{"compound": "KGaAs4", "space_group": "Pnma", "method": "r²SCAN", "modulus of elasticity in shear [GPa]": 24, "Young's modulus (Y) [GPa]": 58}
{"compound": "BaMg₂Cu₉", "space_group": "R-3m", "method": "r²SCAN", "modulus of elasticity in shear [GPa]": 40, "Young's modulus (Y) [GPa]": 105}
{"compound": "Al₂GeO₄", "space_group": "Ama2", "method": "r²SCAN", "modulus of elasticity in shear [GPa]": 36, "Young's modulus (Y) [GPa]": 91}
{"compound": "La₅B₄N₉", "space_group": "Pbcm", "method": "r²SCAN", "modulus of elasticity in shear [GPa]": 68, "Young's modulus (Y) [GPa]": 173}
{"compound": "Zr3Sn", "space_group": "Cmcm", "method": "r²SCAN", "modulus of elasticity in shear [GPa]": 45, "Young's modulus (Y) [GPa]": 118}
{"compound": "Zr₃Fe₅Al", "space_group": "C2/m", "method": "r²SCAN", "modulus of elasticity in shear [GPa]": 79, "Young's modulus (Y) [GPa]": 196}
{"compound": "Gd₂IrTe", "space_group": "Cmcm", "method": "r2SCAN+rVV10", "modulus of elasticity in shear [GPa]": 33, "Young's modulus (Y) [GPa]": 85}
{"compound": "PtWO4", "space_group": "P-1", "method": "r2SCAN+U", "modulus of elasticity in shear [GPa]": 51, "Young's modulus (Y) [GPa]": 134}
{"compound": "TlLaGe₂O₆", "space_group": "C2/c", "method": "r²SCAN", "modulus of elasticity in shear [GPa]": 30, "Young's modulus (Y) [GPa]": 79}
{"compound": "SnTe₂", "space_group": "P-3m1", "method": "r²SCAN", "modulus of elasticity in shear [GPa]": 11, "Young's modulus (Y) [GPa]": 27}
{"compound": "ZnBeS2", "space_group": "Pmn21", "method": "r²SCAN", "modulus of elasticity in shear [GPa]": 49, "Young's modulus (Y) [GPa]": 124}
{"compound": "Ti₃Mn₃AlSi₂", "space_group": "P-62m", "method": "r²SCAN", "modulus of elasticity in shear [GPa]": 77, "Young's modulus (Y) [GPa]": 190}
{"compound": "NaAg₃Hg₂Ge₂S₈", "space_group": "P-4", "method": "r²SCAN", "modulus of elasticity in shear [GPa]": 13, "Young's modulus (Y) [GPa]": 35}
{"compound": "Th₃PaC₄", "space_group": "Cm", "method": "r²SCAN", "modulus of elasticity in shear [GPa]": 34, "Young's modulus (Y) [GPa]": 91}
{"compound": "AlRhF₆", "space_group": "P2₁/c", "method": "r²SCAN", "modulus of elasticity in shear [GPa]": 53, "Young's modulus (Y) [GPa]": 122}
{"compound": "RuIr₃Sn₈", "space_group": "Pm-3m", "method": "r²SCAN", "modulus of elasticity in shear [GPa]": 32, "Young's modulus (Y) [GPa]": 88}
{"compound": "TmPt", "space_group": "P6₃/mmc", "method": "r²SCAN", "modulus of elasticity in shear [GPa]": 43, "Young's modulus (Y) [GPa]": 114}
{"compound": "Ba24(BO3)8P7F", "space_group": "Cm", "method": "r²SCAN", "modulus of elasticity in shear [GPa]": 27, "Young's modulus (Y) [GPa]": 69}
{"compound": "SrLaHfTaO₇", "space_group": "Imma", "method": "r²SCAN", "modulus of elasticity in shear [GPa]": 97, "Young's modulus (Y) [GPa]": 244}
{"compound": "rocksalt HfN", "method": "GGA-PBEsol", "modulus of elasticity in shear [GPa]": 167, "Young's modulus (Y) [GPa]": 419, "experiment": "shear modulus 202 GPa (cubic), Young's modulus 411 GPa (rock salt)"}
{"compound": "AgInSiS₄", "space_group": "I-4", "method": "r²SCAN", "modulus of elasticity in shear [GPa]": 15, "Young's modulus (Y) [GPa]": 39}
{"compound": "Ba₃FeW₂O₁₂", "space_group": "C2/c", "method": "r²SCAN", "modulus of elasticity in shear [GPa]": 24, "Young's modulus (Y) [GPa]": 64}
{"compound": "ZnTi(BO3)2", "space_group": "R-3", "method": "r²SCAN", "modulus of elasticity in shear [GPa]": 84, "Young's modulus (Y) [GPa]": 216}
{"compound": "Mg₃ZnSc₈Se₁₆", "space_group": "P-4m2", "method": "r²SCAN", "modulus of elasticity in shear [GPa]": 25, "Young's modulus (Y) [GPa]": 66}
{"compound": "Ag₃CrF₆", "space_group": "R-3c", "method": "r²SCAN", "modulus of elasticity in shear [GPa]": 7, "Young's modulus (Y) [GPa]": 19}
{"compound": "wadsleyite (Mg₂SiO₄)", "method": "r²SCAN", "modulus of elasticity in shear [GPa]": 115, "Young's modulus (Y) [GPa]": 283, "experiment": "shear modulus 114 GPa (wadsleyite); Mg2SiO4 (Pnma): Young's modulus 198 GPa (296 K, from the bulk modulus and Poisson's ratio measured by Chung)"}
{"compound": "WMn₄Ni₈Cd₈", "space_group": "P4/m", "method": "r²SCAN", "modulus of elasticity in shear [GPa]": 33, "Young's modulus (Y) [GPa]": 81}
{"compound": "NbFeSn", "space_group": "F-43m", "method": "r²SCAN", "modulus of elasticity in shear [GPa]": 74, "Young's modulus (Y) [GPa]": 187}
{"compound": "LiMg4GaF12", "space_group": "I41md", "method": "r²SCAN", "modulus of elasticity in shear [GPa]": 49, "Young's modulus (Y) [GPa]": 125}
{"compound": "epsilon-NiIn", "space_group": "P6/mmm", "method": "r²SCAN", "modulus of elasticity in shear [GPa]": 59, "Young's modulus (Y) [GPa]": 152}
{"compound": "BaNiIr", "space_group": "Imma", "method": "r²SCAN", "modulus of elasticity in shear [GPa]": 35, "Young's modulus (Y) [GPa]": 95}
{"compound": "NaScZr₂S₆", "space_group": "P-31m", "method": "r2SCAN+rVV10", "modulus of elasticity in shear [GPa]": 22, "Young's modulus (Y) [GPa]": 53}